Q: What does PET-MAD-S 1.6 (machine-learned potential) give for SnCd2F6 [#139]?
A: The mean atomic volume is 14.0 A^3/atom.

Q: What does DFT-PBEsol give for MgZnO2 [Pmmn] (-2% biaxial strain in the (010) plane)?
A: The computed minimum direct band gap is 2.912 eV.
In the lab, MgZnO2 (alloy, P63mc) shows a band gap of 4.5 eV (film).

Q: What does DFT (LDA) give for In6NP3Sb2 [#156]?
A: The computed energy band gap is 0.00 eV.

Q: What does PW91 give for W3Mo5 [#10] (remark: doubtful)?
A: The N(E) within ~0.2 eV of E_F is 0.532 states/eV per atom.